HgW6O18 (P6) (temperature: 300) was studied in DFT-HSE06, where its κph at 300 K along the most thermally conductive direction, from the BTE at the HSE06 level equals 8.83 W/mK, its mean lattice contribution to the thermal conductivity at 300 K with all elements monoisotopic (Boltzmann equation, HSE06) equals 5.05 W/mK, its τ_4ph⁻¹/τ_tot⁻¹ for heat-carrying phonons at T = 300 K (HSE06, Boltzmann equation) equals 5.0 %, its thermal-conductivity-weighted median phonon mean free path at 300 K from HSE06 BTE calculations equals 12.4 nm, its BTE-calculated a-axis lattice thermal conductivity κL at T = 300 K at the HSE06 level equals 3.12 W/mK and its lattice thermal conductivity κb at 300 K from HSE06 BTE calculations equals 3.12 W/mK.
triclinic Y₄CoAl₃W₄O₂₄ (P1, no. 1) was studied in r2SCAN+rVV10, where its magnetization M equals 0.00 μ_B/atom.
Experiment gives Dy6WO12 (phase not stated) a formation enthalpy of -6543 kJ/mol (298 K). rhombohedral Dy₆WO₁₂ (R-3, no. 148) was studied in DFT-r2SCAN, where its formation energy from the elements equals -3.66 eV per atom.
Within Boltzmann equation in r2SCAN+U, hexagonal vanadium monoxide (P6₃/mmc, no. 194) (temperature: 300) is found to have an average frequency-normalised phonon broadening at 300 K from r2SCAN+U Boltzmann transport calculations of 0.69 % and a coherence fraction κC/κL at 300 K (r2SCAN+U, BTE) of 0.19 %.
Within DFT-r2SCAN, monoclinic Cs₈Zn₃BeTi₄O₁₆ (Pm, no. 6) is found to have a calculated Eg of 4.30 eV.
Within DFT-r2SCAN, hexagonal ScTiTaMoC₄ (P-6m2, no. 187) is found to have a V/N of 10.9 A^3/atom.
Au3AsS3 (P-43m) was studied in r2SCAN+rVV10, where its V/N equals 30.9 A^3/atom.
tetragonal NbS₄ (P4/mcc, no. 124) was studied in DFT-r2SCAN, where its magnetization M equals 0.00 μ_B/atom.
monoclinic AgAuAs₂Te₂ (Cc, no. 9) (temperature: 600, bands: hse06, carriers: holes, doping: 19) was studied in r2SCAN's bands fitted to HSE06's (with spin-orbit coupling), where its input bandgap (HSE06+SOC) equals 0.89 eV.
orthorhombic Na₂Cd₃HfO₆ (Fddd, no. 70) was studied in DFT-HSE06, where its magnetization M equals 0.00 μ_B/atom.
Within DFT-r2SCAN, monoclinic LaBiMgSiO₆ (P2₁, no. 4) is found to have a calculated Eg of 4.14 eV.
When Hf2Ni (I4/mcm) is measured, the volume is 17.95 Å³/atom (diffraction). tetragonal Hf₂Ni (I4/mcm, no. 140) was studied in r2SCAN, at 300 K with vibrations, where its r2SCAN volume at 300 K including vibrational effects equals 17.89 A^3/atom.
Measurements on WO3 (P21/c) find a formation enthalpy of -842.9 kJ/mol. monoclinic tungsten trioxide (P2₁/c, no. 14) (nonmagnetic calculation) was studied in DFT-r2SCAN, where its formation energy from the elements equals -2.31 eV per atom.
Within DD-r2SCANH with spin-orbit coupling, trigonal KY₂AgO₄ (P-3m1, no. 164) is found to have a DD-r²SCANH direct–fundamental gap difference Eg,dir − Eg of 0.30 eV.
Within G0W0 from PBEsol, Mn3Co2Ni (P-3m1) is found to have an electron lifetime at 2 eV (G0W0 on PBEsol) of 3.7 fs, an inelastic mean free path λ for electrons at 2 eV from one-shot GW with a PBEsol starting point of 1.3 nm, an inelastic mean free path λ for electrons at 5 eV from one-shot GW with a PBEsol starting point of 1.0 nm, a PBEsol+G0W0 quasiparticle lifetime of holes 2 eV below the Fermi level of 3.7 fs, a PBEsol+G₀W₀ inelastic mean free path (IMFP) of 2 eV holes of 0.7 nm and a majority-to-minority electron IMFP ratio λ↑/λ↓ at 2 eV from G₀W₀ with a PBEsol starting point of 12.6.
hexagonal RhIn₃ (P6₃/mmc, no. 194) was studied in DFT-PBEsol, where its V/N equals 20.2 A^3/atom.